Calculated properties

Within DFT (r2SCAN), PbCdEu (P63mc) is found to have a calculated band-gap energy of 0.00 eV. The (110) surface of potassium fluoride (KF) (Pm-3m) (6.7 Å film) was studied in HLE17, where its calculated band-gap energy equals 6.11 eV. When bulk KF (Fm-3m) is measured, the band gap is 10.8 eV. a Sn4Pt3(110) slab (C2/m) (8.0 Å film) was studied in DFT (LDA) (remark: doubtful: it includes the strain energy of another functional's geometry), where its E_surf equals 1.25 J m⁻². Within DFT (PBEsol), a neutral fluorine-site vacancy in matlockite-type CaFCl (48-atom cell, from the pure elements) is found to have a formation enthalpy of 6.47 eV. a Sn4Co(001) slab (I41/acd) (17.3 Å film) was studied in DFT (r2SCAN), where its average nearest-neighbor distance equals 2.648 angstrom, its distance between the top and bottom atomic planes of the slab equals 14.76 angstrom and its minimum nearest-neighbour distance equals 2.587 angstrom. A neutral Ru vacancy (next to 8 Al, 1 Co and 5 Ru) in Ru3CoNiAl5 (P4mm) (40-atom cell, from the pure elements) was studied in PET-OMAD-S (machine-learned potential), where its formation enthalpy equals 1.38 eV. A manganese dopant on a titanium site (next to 6 Pt, 4 Ti and 2 Zn) in ZnPt2Ti3 (Pmma) (1 in 12) was studied in PET-OMat-S (machine-learned potential), where its substitution energy equals 0.72 eV. Within AM05, a TiCsSeS2(100) slab (P-1) (10.8 Å film) is found to have an electron affinity χ of 3.74 eV. Se substituting for As (site 2 of 4) in In6NPAs4 (Pm) (1 in 8) was studied in DFT (r2SCAN), where its a equals 5.844 angstrom, its length of lattice vector b equals 4.182 angstrom, its c-axis length equals 12.64 angstrom, its ⟨d⟩ from the doped site to its 4 NNs equals 2.749 angstrom and its volume change per atom equals 1.139 %. a Hg2CdSeTe2(010) slab (Cmc21) (7.8 Å film) was studied in DFT (PBEsol), where its electron affinity χ equals 4.29 eV. Ga2In2N3As (Cm) was studied in DFT (r2SCAN) (remark: without LO-TO splitting), where its highest-frequency Γ mode without LO–TO splitting equals 560 cm-1. Within DFT (LDA), HfNbSeSTe2 (P1) (remark: doubtful: the average over energy may be far from the value at the Fermi level itself, and can even change the other way) is found to have a mean density of states in a window of roughly ±0.4 eV centred on EF of 0.498 states/eV per atom. RbEuAsS3 (P21/c) was studied in DFT (r2SCAN), where its largest local magnetic moment (spin contribution) equals 6.526 Bohr magnetons. Within hybrid DFT (HSE06), neutral antisite boron on the manganese sublattice in Ir5MnMg2B2 (P4/mbm) (40-atom cell, from the pure elements) (remark: not the ground state; doubtful: it includes the strain energy of another functional's geometry) is found to have a formation enthalpy of 0.40 eV. Within rev-vdW-DF2, tolbachite (copper dichloride) (C2/m) is found to have a mean density of states in a window of roughly ±0.2 eV centred on EF of 0.430 states/eV per atom, an average electron speed at the Fermi level of 1.684 10⁵ m/s, a spin polarization near the Fermi level of -6.70 % and a largest local magnetic moment (spin contribution) of 0.450 Bohr magnetons. When it is measured, the ordered moment is 0.5 μB (monoclinic layered, for Cu, 2 K, neutron powder diffraction). Within r²SCANh, UCd2O5 (C2/c) is found to have a calculated width of the largest electronic gap close to EF of 3.235 eV and a calculated energy gap between occupied and unoccupied states of 3.235 eV. Within r²SCAN+SOC, a mercury dopant on a gallium site in GaTi4C2S (P-6m2) (1 in 4) is found to have a substitution energy of 0.67 eV. A neutral palladium-site vacancy in GaPdY2 (Fm-3m) (32-atom cell) was studied in optB88-vdW, where its mean density of states in a window of roughly ±0.4 eV centred on EF equals 0.705 states/eV per atom. Within DFT (PBEsol), neutral interstitial arsenic in Ga3BN2As2 (Cm) (32-atom cell, from the pure elements) is found to have a formation enthalpy of 2.83 eV. Within DFT (LDA), the (100) surface of trilead tetraoxide (Pb3O4) (Pbam) (17.0 Å film) (remark: doubtful: it includes the strain energy of another functional's geometry) is found to have an E_surf of 0.36 J m⁻². Within HSEsol, the (10-11) surface of calcium hafnium oxide (CaHfO3) (R-3) (9.1 Å film) is found to have an electron affinity χ of 1.25 eV. Within PET-OMAD-S (machine-learned potential), the (110) surface of RhSn4 (I41/acd) (4.4 Å film) is found to have an E_surf of 0.76 J m⁻². Within DFT (r2SCAN), a neutral scandium-site vacancy (next to 1 Se, 2 Si and 3 Te) in Sc8Si3Te4Se (R-3m) (32-atom cell) is found to have a mean density of states in a window of roughly ±0.4 eV centred on EF of 0.256 states/eV per atom. V substituting for W (next to 2 S and 4 Se) in TaW3S5Se3 (Pm) (1 in 6) was studied in rVV10, where its substitution energy equals -0.33 eV. Within hybrid DFT (HSE06), a neutral carbon-site vacancy (next to 6 Cr) in Cr2Ti2C3N (R-3m) (32-atom cell, from the pure elements) (remark: doubtful: it includes the strain energy of another functional's geometry) is found to have a formation enthalpy of -7.48 eV. Within vdW-DF2, an antimony dopant on a tellurium site (site 4 of 4) in Ge7S2SeTe4 (Cm) (1 in 12) (remark: doubtful: it includes the strain energy of another functional's geometry) is found to have a substitution energy of 1.64 eV. Zn substituting for Cr in Na3CrH6 (R-3) (1 in 7) was studied in MACE-MPA-0 (machine-learned potential), where its substitution energy equals 1.71 eV. Within PBEsol+DMFT, a phosphorus dopant on a sulfur site (next to 3 Cd and 1 Mn) in MnCd4S5 (I-4) (1 in 15) is found to have a maximum dynamically screened moment of a d shell in the paramagnetic state of 4.795 Bohr magnetons and a largest equal-time local magnetic moment of any d shell of 4.816 Bohr magnetons. Within DFT (LDA), a PbSbO2I(100) slab (Cmcm) (5.7 Å film) is found to have a calculated Eg (direct) of 1.513 eV. In experiments on bulk PbSbO2I (alloy, I4/mmm), the band gap is 2.48 eV (UV/Vis diffuse reflectance). Within r²SCAN+SOC, PtYbSb (F-43m) is found to have a calculated band-gap energy of 0.00 eV. Within hybrid DFT (HSE06), a Ga2Zn3Ag3(010) slab (C2/m) (5.1 Å film) (remark: doubtful: it includes the strain energy of another functional's geometry) is found to have an E_surf of 0.79 J m⁻². The (100) surface of La3Cu2Sn2 (Immm) (10.9 Å film) was studied in r²SCAN+D3(BJ)-ATM (remark: doubtful: it includes the strain energy of another functional's geometry), where its E_surf equals 1.26 J m⁻².